Calculated properties

AM05 run on wurtzite indium antimonide (P63mc, no. 186), +2% biaxial strain in the (0001) plane, other dimensions held finished: lowest optical phonon at the zone centre (negative if imaginary) = 32.91 cm⁻¹
PBEsol run on LiNbO3-type ZnTiO3 (R3c) finished: lowest optical phonon at the zone centre (negative if imaginary) = 122.9 cm⁻¹, mean electronic relative permittivity = 6.189, long-wavelength refractive index (mean over directions) = 2.488, birefringence (extraordinary less ordinary index) = -0.142
r²SCAN run on hafnium nickel silicide HfNiSi (F-43m, no. 216) finished: lowest optical phonon at the zone centre (negative if imaginary) = 243.2 cm⁻¹
LDA run on rhombohedral LaAlO3 (R-3c) finished: lowest optical phonon at the zone centre (negative if imaginary) = 27.15 cm⁻¹, mean electronic relative permittivity = 4.741, long-wavelength refractive index (mean over directions) = 2.177, birefringence (extraordinary less ordinary index) = -0.015 [expt.: electronic permittivity = 4.51 (perovskite, single crystal, FTIR reflectivity with factorized TO-LO fit), refractive index = 2 (single crystal, at 611 nm)]